At the HSE06 level, MoCu5 (P4/mmm) shows a theoretical bandgap energy of 0.0 eV.
According to HSE06, Br at the O position (site 3 of 3) in NbCsP<sub>2</sub>O<sub>8</sub> (C2/m) (1 in 24) has an a-axis length of 8.843 Å, a cell length b of 5.335 Å, a unit-cell edge length c of 9.291 Å, an average nearest-neighbor distance at the doped site of 2.265 Å and a change in cell volume per atom of 4.644 %.
According to PBEsol, LaNi3PtGa6 (Amm2) has an E<sub>form</sub> of -0.6 eV per atom.
At the r2SCAN level, Cd substituting for Au in Rb4Au2SbBi (Amm2) (1 in 8) (remark: doubtful) shows a ΔE<sub>sub</sub> of 1.0 eV.
According to HSE06, a (11-20) slab of TiBaSe<sub>3</sub> (P3m1) (9.0 Å film) has a theoretical bandgap energy of 1.5 eV. When bulk TiBaSe3 (P31c) is measured, the band gap is 0.2 eV (lowest absorption edge in polarised infrared transmission).
According to PBEsol, ordered Ta<sub>0.75</sub>Nb<sub>0.25</sub>Zn<sub>3</sub> (P-6m2) has an incompressibility of 119 GPa.
At the HSE06 level, Si substituting for Sn in MgSnF6 (R-3) (1 in 4) shows a ΔE<sub>sub</sub> of -3.3 eV.
According to PBEsol+DMFT, Co substituting for Ru in MnRu2As (Fm-3m) (1 in 16) has a maximum dynamically screened moment of a d shell in the paramagnetic state of 3.517 μB and a highest instantaneous on-site magnetic moment of the d electrons of 3.680 μB.
According to AK13, HfCdN<sub>2</sub> (P3m1) has a m<sub>e</sub>* of 0.27 mₑ.
According to vdW-DF3-opt1, WHfC (P31m) has a DOS within ~0.4 eV of E<sub>F</sub> of 0.479 states/eV per atom.
At the r2SCAN level, In at the Si position (site 7 of 10) in SnGe<sub>3</sub>Si<sub>10</sub> (R3m) (1 in 30) shows a DOS within ~0.4 eV of E<sub>F</sub> of 0.102 states/eV per atom.
According to HISS, a two-dimensional (2D) nanosheet of 1T-NbTe<sub>2</sub> (1 layer) has a workfunction of 4.8 eV.
According to r2SCAN+D3(BJ), a neutral Nb-site vacancy (next to 3 S and 3 Se) in ordered NbSnS<sub>3.5</sub>Se<sub>0.5</sub> (P3m1) (36-atom cell, from the pure elements) has a formation energy E<sub>f</sub> of 4.4 eV.
According to MACE-MPA-0 (machine-learned potential), Pd substituting for Pt in Mo5RuPtAl (Pmm2) (1 in 4) has a ΔE<sub>sub</sub> of 0.6 eV.
According to MACE-MPA-0 (machine-learned potential), a neutral Ca-site vacancy (site 1 of 2) in Ca<sub>3</sub>AsP<sub>2</sub> (P-62m) (36-atom cell, from the pure elements) has a formation energy E<sub>f</sub> of 3.2 eV.
According to PBEsol, a neutral H-site vacancy in LiH<sub>2</sub>SeI (Pmma) (40-atom cell, from the pure elements) has a formation energy E<sub>f</sub> of 1.1 eV.